DFT results

With vdW-DF-cx, we obtain for MoP₂ [Pa3̄] a magnetic moment of 0.60 μB/atom.

With HSE, we obtain for MgCoSn [P4/nmm] a magnetic moment of 0.60 μB/atom.

Calculations on PuSb [Fm3̄m] with DFT-LDA yield a magnetic moment of 2.50 μB/atom. Measurements on it find a saturation moment per atom of 0.34 μB (single crystal, 5 K, SQUID magnetization).

Calculations on GdTe₂ [P4/nmm] (+1% uniaxial deformation along [001]) with HSE yield a magnetic moment of 2.33 μB/atom.

With SCAN, we obtain for CuSbF₆ [Fm3̄m] a magnetic moment of 0.01 μB/atom.

Calculations on M-type GdTaO₄ with GGA-PBEsol yield a magnetic moment of 1.17 μB/atom. Measurements on it find a saturation moment per atom of 1.147 μB (powder, saturating magnetisation at 2 K and 9 T).

Calculations on CoPd₃ [Pmmn] (at the lattice parameters of CoNi₃) with r²SCAN yield a magnetic moment of 0.76 μB/atom. Experiment gives unstrained CoPd3 (alloy, Fm-3m) a saturation moment per atom of 0.85 μB (magnetic induction).

With GGA-PBEsol, we obtain for CrPt4Ni3 [I4/mmm] (-2.4% uniaxial strain along [001]) a magnetic moment of 0.44 μB/atom.